Task: estimate the DFT (PBE) result for MoP (P-6m2) (+4.5% biaxial strain in the (10-10) plane, other dimensions held).
Answer: mean density of states in a window of roughly ±0.2 eV centred on EF 0.455 states/eV per atom, average band velocity magnitude at EF 5.463 10⁵ m/s, directionally averaged bare plasma frequency 4.990 eV, bulk resistivity × MFP, directional mean 11.88 10⁻¹⁶ Ω m², strain energy per atom 90.46 meV/atom and ⟨σ∥⟩ (tension positive) 20.20 GPa

Task: estimate the Stillinger-Weber (force field) result for zinc-blende ZnS (F-43m) (-2.4% uniaxial strain along [111]).
Answer: mean atomic volume 19.7 A^3/atom
In experiments on unstrained ZnS (F-43m), the volume is 19.84 Å³/atom (diffraction).

Task: estimate the DFT (PBEsol) result for CaCd₂P₂ (P3̄m1).
Answer: lowest ω_opt(Γ) (< 0 if imaginary) 76.14 cm⁻¹, direction-averaged lattice contribution to the thermal conductivity at 300 K 3.502 W/m·K, κ_lat ⊥ c at 300 K 3.748 W/m·K, c-axis component of the lattice thermal conductivity tensor at 300 K 3.009 W/m·K and lattice thermal conductivity (κxx + κyy + κzz)/3 at 300 K with one isotope per element 3.550 W/m·K

Task: estimate the DFT (PBEsol) result for antiperovskite Sr3NSb (Pm-3m) (at 2 GPa) (remark: without LO-TO splitting).
Answer: highest phonon wavenumber at q = 0 (without LO–TO splitting) 251 cm⁻¹

Q: What does HSE06@PBE give for Hf₂N₂S (P3̄m1) (P = 6 GPa)?
A: The calculated bandgap energy is 1.86 eV.

Task: estimate the PET-OMAD-S (machine-learned potential) result for B₃AlP₄ (P3m1).
Answer: mean atomic volume 13.4 A^3/atom

Q: What does DFT (PBEsol) give for NaInS2 (R-3m)?
A: The a is 3.800 angstrom, the cell length c is 19.90 angstrom, the calculated density is 4.042 g cm⁻³ and the nearest-neighbor distance averaged over all atoms is 2.694 angstrom.
In the lab, it shows a = 3.803, c = 19.89 Å (α-NaFeO2 type, X-ray diffraction).

Task: estimate the DFT (PBEsol) result for CaCN₂ (R3̄m).
Answer: C33 212.7 GPa, C44 6.93 GPa and polycrystalline Poisson's ratio ν (Hill average) 0.378